## CuAgCoBr$_{4}$ (I-4, tetragonal)
HSE06 results
remark: without LO-TO splitting
top zone-centre optical mode: 232 cm⁻¹

## In$_{2}$ZrF$_{6}$ (P-3m1, trigonal), biaxial ε$_{∥}$ = -3.6%, (0001) plane
r²SCAN+rVV10 results
remark: without LO-TO splitting
top zone-centre optical mode: 576 cm⁻¹

## TiRhCu$_{2}$ (I4/mmm, tetragonal)
HSE06 results
remark: doubtful: differences from other cells or methods may come from unequal k-meshes, smearings or other settings; without LO-TO splitting
top zone-centre optical mode: 251 cm⁻¹

## MnPb (P2$_{1}$3, cubic)
PET-OMat-S (machine-learned potential) results
remark: without LO-TO splitting
top zone-centre optical mode: 150 cm⁻¹

## In3Ga2Sb5 (I-4m2)
PET-OMAD-S (machine-learned potential) results
remark: without LO-TO splitting
top zone-centre optical mode: 205 cm⁻¹

## Ti$_{2}$As (P4/nmm, tetragonal), in the Sc$_{2}$As lattice
MACE-MPA-0 (machine-learned potential) results
remark: without LO-TO splitting
top zone-centre optical mode: 186 cm⁻¹

## MgGeN2 (R3m)
rev-vdW-DF2 results
remark: without LO-TO splitting
top zone-centre optical mode: 817 cm⁻¹

## PdCu7 (Fm-3m)
GFN1-xTB (tight binding) results
remark: without LO-TO splitting
top zone-centre optical mode: 177 cm⁻¹

## K$_{4}$SSe (R-3m, rhombohedral)
PET-OMAD-S+D3(BJ) (machine-learned potential) results
remark: without LO-TO splitting
top zone-centre optical mode: 189 cm⁻¹

## Hf$_{2}$InN (R-3m, rhombohedral)
r2SCAN results
remark: doubtful: two programs disagree under PBEsol; without LO-TO splitting
top zone-centre optical mode: 525 cm⁻¹

## NbZr2 (P6/mmm)
PBEsol results
remark: without LO-TO splitting
top zone-centre optical mode: 174 cm⁻¹

## ReSeTe (Pm)
rVV10 results
remark: without LO-TO splitting
top zone-centre optical mode: 243 cm⁻¹

## FeCoNi2 (P4/mmm), +2% biaxial strain in the (001) plane
MACE-MPA-0 (machine-learned potential) results
remark: without LO-TO splitting
top zone-centre optical mode: 239 cm⁻¹

## LiRuF$_{6}$ (P312, trigonal), biaxial ε$_{∥}$ = +2.4%, (0001) plane
PBEsol results
remark: without LO-TO splitting
top zone-centre optical mode: 637 cm⁻¹

## CsRbScInO$_{4}$ (P2/m, monoclinic)
SevenNet-0 (machine-learned potential) results
remark: without LO-TO splitting
top zone-centre optical mode: 467 cm⁻¹

## AuMgBi (P3m1, trigonal)
PBEsol results
remark: without LO-TO splitting
top zone-centre optical mode: 226 cm⁻¹

## Ti$_{5}$Mo (Cmmm, orthorhombic)
HSE06 results
remark: without LO-TO splitting
top zone-centre optical mode: 281 cm⁻¹

## CsCl-type cobalt monoaluminide, [001], [110] shear strain component = +3%
MEAM (force field) results
remark: without LO-TO splitting
top zone-centre optical mode: 330 cm⁻¹

## NaAlI4 (I-4)
SG4 results
remark: doubtful: it relaxed to a cell whose proportions differ from the given one's by over 8%; without LO-TO splitting
top zone-centre optical mode: 335 cm⁻¹

## NbAu$_{2}$ (P6/mmm, hexagonal)
PBEsol+SOC results
remark: without LO-TO splitting
top zone-centre optical mode: 179 cm⁻¹

## BaCaN$_{4}$ (C2, monoclinic), biaxial ε$_{∥}$ = -3%, (001) plane
WC results
remark: without LO-TO splitting
top zone-centre optical mode: 1551 cm⁻¹

## AlNiP (P4/nmm)
PBEsol results
remark: without LO-TO splitting
top zone-centre optical mode: 452 cm⁻¹

## NiAs-type MgS (P63/mmc)
PBEsol results
remark: without LO-TO splitting
top zone-centre optical mode: 410 cm⁻¹
experiment: MgS (Fm-3m): highest zone-centre phonon 240 cm⁻¹ (infrared spectroscopy)

## antiperovskite La$_{3}$InO (Pm-3m, cubic), under uniaxial strain of +2.25% in the [110] direction
HSE06 results
remark: without LO-TO splitting
top zone-centre optical mode: 341 cm⁻¹